## tetragonal ZrTa₂Fe₃ [P4/mmm, no. 123], ε_biax = +2.4% in the (001) plane
PBEsol results
avg. in-plane stress (+ = tension): 7.109 GPa

## triclinic Ba₂Ag₄Sn₂SeS₅Te₂ [P1, no. 1]
HLE16 results
effective mass of electrons: 0.84 m0

## orthorhombic Zr₂Co₂Li [Immm, no. 71], -2% axial strain in the [010] direction
MS2 results
cell volume per atom: 15.2 Å³ per atom

## Hf3Nb2C4 [C2/m]
PET-MAD-S 1.6 (machine-learned potential) results
remark: without LO-TO splitting
highest-frequency Γ mode without LO–TO splitting: 653 cm⁻¹

## KTi2F7 [Cmmm]
HSE06 results
remark: doubtful: it includes the strain energy of another functional's geometry
formation enthalpy: -3.52 eV per atom

## cubic ZrCu₄Ga [F-43m, no. 216]
PBEsol results
calculated Eg: 0.00 eV

## tetragonal Hg₂GeTe₄ [I-4, no. 82], ε_biax = -2% in the (100) plane
HSE06 results
calculated minimum direct band gap: 0.755 eV
strain energy: 3.275 meV per atom
avg. in-plane stress (+ = tension): -0.793 GPa
experiment: unstrained Hg2GeTe4 (I-4): band gap 0.4 eV (polycrystal, Goldsmid-Sharp estimate from the measured Seebeck maximum)

## Ti2Rh4Ni2B [I4/mmm], +1% uniaxial strain along [110]
PBEsol results
cell volume per atom: 12.5 Å³ per atom